Calculated properties

Q: What does HSE06 hybrid DFT give for 3R-silver indium oxide (+1.6% biaxial strain in the (11-20) plane)?
A: The computed direct band gap is 2.405 eV.
In experiments on unstrained AgInO2 (3-layer polytype, R-3m), the smallest direct gap is 3.0 eV (powder, diffuse reflectance).

Task: estimate the GGA-PBEsol result for K₂TeBr₆ (potassium hexabromotellurate) in I4/m (on the lattice of Rb2TeBr6).
Answer: computed direct band gap 2.370 eV

Q: What does HSE06 hybrid DFT give for Ca₂MgSbBi in Cmc2₁?
A: The computed direct band gap is 1.221 eV.

Task: estimate the r2SCAN meta-GGA result for stannite Cu2CdSiTe4 in I-42m (+3% biaxial strain in the (110) plane).
Answer: computed direct band gap 0.431 eV

Task: estimate the HSE06 hybrid DFT result for 15R-zinc(II) sulfide in R3m (+1.2% uniaxial strain along [11-20]).
Answer: computed direct band gap 3.391 eV
As measured, unstrained ZnS (β, F-43m) has a band gap of 3.6 eV (0 K).

Q: What does DD-r²SCANH give for Cd4Cl3FAt4 in I-42m?
A: The computed direct band gap is 1.965 eV.

Q: What does PBEsol0 give for Ruddlesden-Popper Ba2SnO4 in I4/mmm (+3% shear strain between [001] and [100])?
A: The computed direct band gap is 5.736 eV, the strain energy is 2.059 meV atom⁻¹ and the tangential stress is 1.385 GPa.

Task: estimate the optB88-vdW result for calcium lead chloride (CaPbCl₄) in P4/mmm.
Answer: computed direct band gap 3.997 eV